Simulation summary

Au₂MgS₄Si [Pmn2₁, orthorhombic]; PET-MAD-S 1.6+D3(BJ) (machine-learned potential); volume 21.0 Å^3/atom
NbO₆Sr₂Zr [Fm3̄m, cubic]; MACE-MPA-0 (machine-learned potential); volume 14.1 Å^3/atom
δ′-Ti2N [I41/amd]; DFT (LDA); volume 12.0 Å^3/atom; vs measured: volume 12.58 Å³/atom (diffraction)
Ba3Sr3Pb2S2 [P-4m2]; SevenNet-0 (machine-learned potential); volume 38.1 Å^3/atom
MoPt₃SSe₄Te₃ [Pm, monoclinic]; rev-vdW-DF2; volume 22.3 Å^3/atom
ordered In₀.₅Ga₀.₅N [Cm, monoclinic]; DFT-PBE; volume 13.8 Å^3/atom
MnFeTe2 [P-3m1]; DFT-PBE; volume 19.8 Å^3/atom
zinc blende aluminum arsenide [F4̄3m, cubic]; DFT-r2SCAN; volume 22.9 Å^3/atom; vs measured: volume 22.67 Å³/atom (diffraction)
Ge₃MnNi₂Pd₃ [Amm2, orthorhombic]; DFT-PBEsol; volume 13.7 Å^3/atom
ordered Cd₀.₂₅Mg₀.₅Zn₀.₂₅O [Amm2, orthorhombic]; DFT-PBEsol; volume 13.5 Å^3/atom
CGeSi₂ [P4̄m2, tetragonal]; DFT (LDA); volume 14.5 Å^3/atom
ordered Sc₀.₇₅Al₀.₂₅N [Pm3̄m, cubic]; DFT-r2SCAN; volume 10.8 Å^3/atom
hafnium oxide [P2₁2₁2, orthorhombic]; MACE-MPA-0 (machine-learned potential); volume 11.0 Å^3/atom; vs measured: HfO2 (P21/c): volume 11.53 Å³/atom (diffraction)
AgSbSeTe [P3m1, trigonal]; MACE-MPA-0 (machine-learned potential); volume 27.1 Å^3/atom
CdMg₂O₆Zn₃ [Cm, monoclinic]; SevenNet-0 (machine-learned potential); volume 13.1 Å^3/atom
AuInSn [C2/m]; DFT-PBE; volume 24.8 Å^3/atom
In4PAs2Sb [Pmm2]; MACE-MPA-0 (machine-learned potential); volume 30.3 Å^3/atom
ordered KMg₀.₅Zn₀.₅F₃ [Fm3̄m, cubic]; DFT-PBEsol; volume 13.0 Å^3/atom
aluminum [Fm3̄m, cubic]; DFT-PBEsol; volume 16.1 Å^3/atom; vs measured: volume 16.41 Å³/atom (diffraction)
ordered CdSe₀.₅S₀.₅ [P4̄m2, tetragonal]; DFT-PBE; volume 27.9 Å^3/atom
S₃SnZn [R3c, rhombohedral]; DFT-PBE; volume 20.7 Å^3/atom
Ag₃Au₃In₂ [Pmm2, orthorhombic]; optB88-vdW; volume 19.2 Å^3/atom
monoclinic nickel diphosphide; DFT-r2SCAN; volume 14.6 Å^3/atom; vs measured: volume 14.50 Å³/atom (diffraction)
S₅TeW₃ [Cm, monoclinic]; rev-vdW-DF2; volume 19.4 Å^3/atom
CoFeLa₂Si₂ [P4̄m2, tetragonal]; DFT-PBEsol; volume 19.1 Å^3/atom
BeZn3S3Se [P3m1]; PET-OMat-S (machine-learned potential); volume 19.6 Å^3/atom
B₂C₂La [P4/mbm, tetragonal]; SevenNet-0 (machine-learned potential); volume 11.6 Å^3/atom; vs measured: volume 11.55 Å³/atom (diffraction)
ordered Si₀.₇₅Ge₀.₂₅ [P4̄m2, tetragonal]; DFT (LDA); volume 20.1 Å^3/atom
In8Al2P6SbAs3 [Pm]; PET-MAD-S 1.6 (machine-learned potential); volume 26.2 Å^3/atom
β-quartz GeO2 [P6222]; DFT-PBE; volume 17.1 Å^3/atom; vs measured: GeO2 (P42/mnm): volume 9.26 Å³/atom (diffraction)
tetragonal barium peroxide; PW91; volume 17.2 Å^3/atom; vs measured: volume 16.52 Å³/atom (diffraction)
O₆PbSnTiZr [Pmm2, orthorhombic]; DFT-PBE; volume 14.4 Å^3/atom